Computed values

Cs2KWBrCl5 (space group I4mm) | r²SCAN | density of states within about 0.2 eV of the Fermi level 1.383 states/eV per atom
MgSmPd4In2 (space group R-3m) | GGA-PBEsol | formation energy -0.64 eV per atom
MoNi4 (space group R-3m), on the lattice of MoPd4 | r²SCAN | bulk modulus 31 GPa
Ti3Pd2Ni2P4 (space group Pm) | MACE-MPA-0 (machine-learned potential) | lowest optical phonon at the zone centre (negative if imaginary) 93.65 cm⁻¹
kesterite-type Cu2ZnGeTe4, under uniaxial strain of +1% in the [001] direction | HSE12 | calculated smallest direct gap 0.985 eV
NdAuAl (space group P-62m), cell parameters taken from NdCuAl | LDA+U+SOC | net magnetic moment 1.20 μB per atom
C6H8N2O2 (space group P2_1/c), pressurized to 4 GPa | r2SCAN+rVV10 | mean electron effective mass 2.20 electron masses
Cu2TeS (space group Cmc21) | vdW-DF-cx (remark: doubtful: it includes the strain energy of another functional's geometry) | formation energy -0.04 eV per atom
1T-vanadium diselenide (space group P-3m1), pressurized to 0.5 GPa | r2SCAN+D3(BJ) | bulk modulus 44 GPa [measured: VSe2 (1T trigonal, P-3m1): bulk modulus = 46.5 GPa (300 K, high-pressure powder x-ray diffraction)]
C8H10P2 (space group P21/c), at 2 GPa | rMS-RPBEl | calculated smallest direct gap 3.438 eV
LuLiSn2 (space group P4/nmm) | PET-OMAD-S (machine-learned potential) | bulk modulus 52 GPa
C18H12F4 (space group P-1) | HSE06+D3(BJ) | formation energy -0.23 eV per atom
MnRuP (space group P-62m) | SevenNet-l3i5 (machine-learned potential) (remark: not the ground state) | bulk modulus 173 GPa [measured: bulk modulus = 158 GPa (hexagonal Fe2P-type, powder, 300 K, high-pressure synchrotron XRD)]
Ge3SSe2Te3 (space group P3m1) | r2SCAN+rVV10 | formation energy -0.02 eV per atom
Pd2AuTe6 (space group P-31m) | PET-OMat-S (machine-learned potential) | formation energy -0.27 eV per atom
Fe3IrSi4 (space group R3) | GGA-PBEsol | density of states within about 0.2 eV of the Fermi level 0.709 states/eV per atom | spin polarisation near the Fermi level 32.79 % | shear modulus (Hill average) 111.2 GPa | Young's modulus (Hill average) 288.1 GPa | elastic constant C11 382.4 GPa | elastic constant C12 154.5 GPa
TmCuGe (space group P6_3mc) | r²SCAN (remark: doubtful) | density of states within about 0.2 eV of the Fermi level 1.874 states/eV per atom | spin polarisation near the Fermi level -83.84 % | largest spin moment on one atom 1.610 μB
Sr2HFBr2 (space group P-4m2) | GGA-PBEsol | lowest optical phonon at the zone centre (negative if imaginary) 89.34 cm⁻¹ | mean electronic relative permittivity 3.711 | long-wavelength refractive index (mean over directions) 1.926 | birefringence (extraordinary less ordinary index) 0.003
Sn3AsO4F3 (space group R3) | vdW-DF-C09 | mean electron effective mass 1.00 electron masses
AmNTe (space group P4/nmm) | rVV10+SOC | net magnetic moment 1.47 μB per atom
NbMoIr6 (space group P-6m2), under uniaxial strain of +0.8% in the [1-100] direction | r²SCAN | lattice constant a 5.564 Å | lattice constant c 4.416 Å | density 18.92 g/cm³ | mean distance to the nearest neighbour 2.720 Å | shortest distance from Ir to its first shell of neighbours 2.708 Å | longest distance from Ir to its first shell of neighbours 2.839 Å
PtPdSi2 (space group Pmc2_1) | r²SCAN | volume 15.0 Å³ per atom
Ge2Ga2Te5 (space group P-3m1), +1% biaxial strain in the (0001) plane | rev-vdW-DF2 | volume 27.4 Å³ per atom
VCu3 (space group Pm-3m) | HSE | volume 13.3 Å³ per atom